{"formula": "HfSSe", "sg": "P21/m, #11", "case": "-1.6% [001] uniaxial strain", "xc": "PBE+D3(BJ)", "energy relative to the unstrained cell [meV/atom]": 2.382, "uniaxial stress, positive in tension [GPa]": -2.006}
{"formula": "Fe2Co7Pt", "sg": "P3m1, #156", "xc": "PET-OMat-S (machine-learned potential)", "lowest optical phonon at the zone centre (negative if imaginary) [cm⁻¹]": 26.83}
{"formula": "NiZnSn2", "sg": "P-3m1, #164", "xc": "r²SCAN", "volume [Å³/atom]": 19}
{"formula": "Ta3WMo2", "sg": "Amm2, #38", "case": "-1.5% [010] uniaxial strain", "xc": "EAM (force field)", "energy relative to the unstrained cell [meV/atom]": 3.095, "uniaxial stress, positive in tension [GPa]": -3.924}
{"formula": "InTlSe2", "sg": "I4/mcm", "case": "+1.5% biaxial strain in the (001) plane", "xc": "PET-OMAD-S (machine-learned potential)", "volume [Å³/atom]": 27, "expt.": "unstrained InTlSe2 (I4/mcm): volume = 27.90 Å³/atom (diffraction)"}
{"formula": "ideal β-cristobalite silicon dioxide", "case": "+3.6% strain along [001], no Poisson relaxation", "xc": "r²SCAN", "remark": "doubtful", "hole mass (harmonic mean over directions) [m_e]": 1.417}
{"formula": "ordered GeS0.25Se0.5Te0.25", "sg": "Pm, #6", "case": "+3.6% [100] uniaxial strain", "xc": "rev-vdW-DF2", "electron effective mass [m_e]": 0.36}
{"formula": "ordered Hf0.5Zr0.5Sn0.5Ge0.5O4", "sg": "Pm, #6", "case": "-1% [001] uniaxial strain", "xc": "GGA-PBEsol", "longest distance from Hf to its first shell of neighbours [Å]": 2.094, "mean transverse strain [%]": 0.376}
{"formula": "SrTl", "sg": "Pm-3m", "case": "+2.4% biaxial strain in the (001) plane", "xc": "PW91", "volume [Å³/atom]": 35, "expt.": "unstrained SrTl (Pm-3m): volume = 32.58 Å³/atom (diffraction)"}
{"formula": "Pd2NiZn", "sg": "Pmm2", "xc": "GGA-PBE", "volume [Å³/atom]": 14}
{"formula": "Pb4BeS4Se", "sg": "Cm", "xc": "PET-OMat-S (machine-learned potential)", "volume [Å³/atom]": 27}
{"formula": "CuCo7", "sg": "P4/mmm, #123", "xc": "LDA", "magnetic moment [μB/atom]": 1.4}